We ran r²SCAN on CrB-type NiZr and found that its D(E) averaged from about 0.2 eV below to about 0.2 eV above EF is 0.563 states/eV per atom, its ⟨vF⟩ is 3.549 10⁵ m/s and its m.p. is 1529 K. Experimentally, it has a melting point of 1513 K (solidus and liquidus determinations).
When HfWN [Cm] is calculated with r²SCAN+rVV10, the D(E) averaged from about 0.2 eV below to about 0.2 eV above EF is 0.300 states/eV per atom.